At the r²SCAN+rVV10 level, LiCd₂Al₅Te₁₀ in I4̄ shows a crystal density of 4.77 g/cm³, a signed distance to the hull of all other phases (positive above) of 8 meV atom⁻¹ and a cohesive energy of 3.28 eV/atom.

At the DFT (r2SCAN) level, RuB (ruthenium monoboride) in Pmma shows a crystal density of 9.09 g/cm³, a signed distance to the hull of all other phases (positive above) of 250 meV atom⁻¹, a cohesive energy of 6.33 eV/atom and a density of states at the Fermi energy of 0.34 per eV per atom.

At the hybrid DFT (HSE06) level, SrSn₃Se₄ in R3̄m shows a theoretical bandgap energy of 0.5 eV.

At the hybrid DFT (HSE06) level, Mg3Sb2 in P-3m1 shows a theoretical bandgap energy of 0.6 eV. Experiment gives Mg3Sb2 (P-3m1) a band gap of 0.82 eV (hexagonal).

According to DFT (r2SCAN), MgTi₃C₂N₂ in P6₃/mmc (NM calculation) has a crystal density of 4.56 g/cm³, a cohesive energy of 6.28 eV/atom and a density of states at the Fermi energy of 0.115 per eV per atom.

According to r²SCAN+rVV10, As₂O₃ (arsenic(III) oxide) in P2₁ has a crystal density of 4.12 g/cm³, a signed distance to the hull of all other phases (positive above) of 11 meV atom⁻¹ and a cohesive energy of 4.22 eV/atom. As measured, As2O3 (amorphous) has a density of 3738 kg/m³ (298 K). As measured, As2O3 (arsenolite, Fd-3m) has a cohesive energy of 4.1007 eV per atom (0 K).

According to DFT (r2SCAN), Y₃Pd₇Si₉ in C2 has an average volume per atom of 18 Å³ per atom.

According to DFT (r2SCAN), Ba₄LaIn₂HfO₁₀ in P4/mmm has a crystal density of 6.91 g/cm³, a signed distance to the hull of all other phases (positive above) of 58 meV atom⁻¹, a cohesive energy of 5.73 eV/atom and a density of states at the Fermi energy of 0.10 per eV per atom.

According to r²SCAN+rVV10, without spin-orbit coupling, averaged at 300 K, over all directions, Ba2PbMoO6 in P21/c has a ⟨mh*⟩ of 0.44 m_e.

According to DFT (r2SCAN), VBO₄ in I4̄ has a formation energy per atom of -2.5 eV/atom.

At the r²SCAN+rVV10 level, NaSiB₃ in R3̄m shows a crystal density of 2.37 g/cm³ and a cohesive energy of 5.11 eV/atom.

According to DFT (r2SCAN), Mn3Co3Ga2 in Pmmm has a formation energy of the most stable exchange antisite pair of -0.02 eV.

At the DFT (r2SCAN) level, rocksalt barium monoxide in Fm3̄m shows a direction-averaged CLTE at 300 K (full QHA with r2SCAN) of 16.7 ×10⁻⁶ K⁻¹ and an absolute ratio of negative- to positive-Grüneisen mode contributions to thermal expansion at 300 K, calculated with r²SCAN of 0.00 %. When it is measured, the linear thermal expansion coefficient is 12.8 10⁻⁶/K (NaCl type, mean coefficient on heating, labelled alpha-1000).

According to DFT (r2SCAN), Nb₃Ir₅ in Fmm2 has a magnetic moment per atom of 0.0 μB/atom.

According to DFT (r2SCAN), KRh₄Ga₂Bi₂ in P4/mmm has a crystal density of 8.97 g/cm³, a cohesive energy of 4.13 eV/atom and a density of states at the Fermi energy of 0.366 per eV per atom.

At the hybrid DFT (HSE06) level, PbGa2S4 in Fddd shows a theoretical Eg^dir of 3.28 eV and a theoretical fundamental gap including spin–orbit effects of 2.74 eV. Experimentally, it has a smallest direct gap of 2.91 eV (300 K, optical absorption) and a band gap of 2.85 eV (single crystal, 300 K, optical absorption).